Calculated properties

When CaLaCuGa in No. 216 is calculated with r2SCAN, the density of states within about 0.2 eV of the Fermi level is 0.638 states/eV per atom and the mean Fermi velocity is 4.562 10⁵ m/s.

We ran MS1 on HP1-silicon(IV) sulfide in No. 14 (at 4 GPa) and found that its calculated smallest direct gap is 3.272 eV.

We ran HSE06 on GaSn2 in No. 12 and found that its calculated band gap is 0.00 eV.

We ran PBEsol on Ti2WPt in No. 225 (fixed Ti2WCu cell) (remark: doubtful) and found that its mean Fermi velocity is 3.740 10⁵ m/s.

When MgPb2SnSe4 in No. 12 (at 1 GPa) is calculated with PET-OMat-S (machine-learned potential), the volume is 26.7 Å³/atom.

We ran r2SCAN on Cu3ZnGa2 in No. 123 and found that its density is 8.407 g/cm³, its mean distance to the nearest neighbour is 2.568 Å, its lattice constant a is 3.064 Å, its lattice constant c is 8.319 Å and its mean distance from the Cu site to its 8 nearest neighbours is 2.572 Å.

We ran SOGGA on ordered Sc0.25Ga0.25Al0.5N in No. 160 and found that its lowest optical phonon at the zone centre (negative if imaginary) is 76.12 cm⁻¹, its mean electronic relative permittivity is 5.748, its long-wavelength refractive index (mean over directions) is 2.397 and its birefringence (extraordinary less ordinary index) is -0.033.

We ran PBEsol on Lu2ScZrP4 in No. 10 and found that its phonon-limited resistivity at 300 K is 15.2 μΩ cm.

We ran SevenNet-l3i5+D3(BJ) (machine-learned potential) on ordered Ba0.25Ca0.75Te in No. 123 and found that its shear modulus (Hill average) is 17.51 GPa, its Young's modulus (Hill average) is 45.27 GPa, its elastic constant C11 is 58.11 GPa, its elastic constant C12 is 34.30 GPa, its elastic constant C13 is 16.13 GPa and its elastic constant C33 is 79.03 GPa.

We ran GW (G₀W₀@PBE) on rhombohedral BaTiO3 in R3m (at 4 GPa) and found that its calculated smallest direct gap is 3.721 eV. In the lab, BaTiO3 (tetragonal, P4mm) at ambient pressure shows a smallest direct gap of 3.05 eV (single crystal, 298 K, from k^2 extrapolation, optical absorption edge).

When GeS2 (germanium disulphide) in No. 152 (biaxial ε∥ = +1.5%, (0001) plane) is calculated with HSE06, the lowest optical phonon at the zone centre (negative if imaginary) is 43.60 cm⁻¹.

We ran r2SCAN on Ca2ThTe2S2 in Cmmm and found that its static dielectric constant is 14.4.

We ran r2SCAN on Sc2ZrN2 in No. 166 and found that its volume is 14.5 Å³/atom.

When ZrTaW2Si2 in No. 42 is calculated with r2SCAN, the formation energy is -0.37 eV/atom.

When Hf2NbSe2Te4 in No. 156 (+0.5% axial strain in the [11-20] direction) is calculated with rVV10 (remark: without LO-TO splitting), the highest zone-center phonon frequency is 231 cm-1.

We ran PET-OMat-S (machine-learned potential) on PdCuZn2 in Pmmn and found that its formation energy is -0.31 eV/atom.

When ordered PdIn0.5Al0.5 in No. 123 is calculated with HSE06, the formation energy is -0.89 eV/atom.

We ran AM05 on LiSrP in No. 187 (+2.4% (11-20) biaxial strain, out-of-plane dimension fixed) and found that its calculated band gap is 0.64 eV.

We ran GAM on Mg2CuAgAl2 in No. 12 and found that its volume is 17.1 Å³/atom.

When wurtzite HgS in P63mc is calculated with PET-MAD-S 1.6+D3(BJ) (machine-learned potential), the volume is 25.7 Å³/atom. Experimentally, HgS (F-43m) has a volume of 25.05 Å³/atom (diffraction).

When Lu2NiZn in Amm2 is calculated with MS-B86bl, the formation energy is -0.36 eV/atom.

We ran PBEsol+SOC on CuAl2-type CuIn2 and found that its calculated band gap is 0.00 eV.

We ran EAM (force field) on TiPtCu4 in No. 216 (under +1.5% shear between [110] and [001]) and found that its energy relative to the unstrained cell is 0.682 meV/atom and its shear stress is 1.141 GPa.

When Ni2Ga2Al in P-3m1 is calculated with PBEsol, the lowest optical phonon at the zone centre (negative if imaginary) is 149.2 cm⁻¹.